Compound, Symmetry, System, Method, Remark, Result, experiment
CuGaSe3Zn, Cm, "In_{Zn}, on 1 of 6 sublattice sites", rev-vdW-DF2, doubtful: it includes the strain energy of another functional's geometry, substitution energy 1.17 eV, -
Ba6GaSb2, P31m, "Ga_{Sb}[0], 27-atom supercell, referenced to the pure elements", hybrid DFT (HSE06), doubtful: it includes the strain energy of another functional's geometry, defect formation enthalpy ΔHf 1.80 eV, -
Sr2Nb2O7, Cmc21, -, DFT (r2SCAN), -, electron effective mass m* 1.07 mₑ, -
wolframite-type MgO4W, -, "Ge_{W}, on 1 of 8 sublattice sites", r2SCAN+rVV10, doubtful, theoretical largest Eg near the Fermi energy 2.471 eV, "undoped MgO4W (wolframite, P2/c): band gap = 4.06 eV (direct, optical absorption)"
Ge5Si7, P2, "Ga_{Ge} (site 1 of 3), on 1 of 10 sublattice sites", hybrid DFT (HSE06), -, theoretical largest Eg near the Fermi energy 0.834 eV; theoretical E_LUMO − E_HOMO 0.000 eV, -
WN, I41md, -, HISS, -, average volume per atom 9.9 Å³ per atom, WN (P-6m2): volume = 10.23 Å³/atom (diffraction)
Hf2N5NbZr2, I4mm, "(110) slab, 9.0 Å slab", r2SCAN+SOC, -, density of states within about 0.2 eV of the Fermi energy 0.247 states/eV per atom, -
In4AlN2As3, R3m, "(11-20) surface, 7.8 Å film", hybrid DFT (HSE06), -, electron affinity (EA) 4.39 eV, -
CaF6Si, R-3, "O_{i}[0], 32-atom supercell, referenced to the pure elements", r2SCAN+D3(BJ)-ATM, -, defect formation enthalpy ΔHf 2.64 eV, -
Bi2HgSn2, P-1, "(001) slab, 11.5 Å slab", DFT (r2SCAN), -, workfunction 4.16 eV, -
Ag4Ba3La, P4/mmm, "La_{i}[0], 32-atom supercell, referenced to the pure elements", DFT-PBEsol, -, defect formation enthalpy ΔHf 1.87 eV, -
A15 NiV3, -, "Ti_{V}, on 1 of 24 sublattice sites", DFT (r2SCAN), -, substitution energy -0.10 eV, -
Rb6HgS4, P63mc, "Tl substituting for Hg, 1 in 4", DFT-PBEsol, "doubtful: the moment doesn't fit the electron count, so bands are partly filled on this k-mesh", theoretical largest Eg near the Fermi energy 1.264 eV; theoretical E_LUMO − E_HOMO 0.000 eV, -
C9GeMo2Si6W2, Cm, pair in the far arrangement, DFT (r2SCAN), -, closest separation of the Ge atom pair 5.996 angstrom, -
Mg2Ge2PSb2As, C2, -, PET-OMat-S (machine-learned potential), -, compression modulus 45 GPa, -
TaRu3IrCo3, P-4m2, "neutral Ta-on-Co antisite (next to 2 Co, 2 Ir, 6 Ru and 2 Ta), 32-atom cell, from the pure elements", r2SCAN+rVV10, -, defect formation enthalpy ΔHf -0.57 eV, -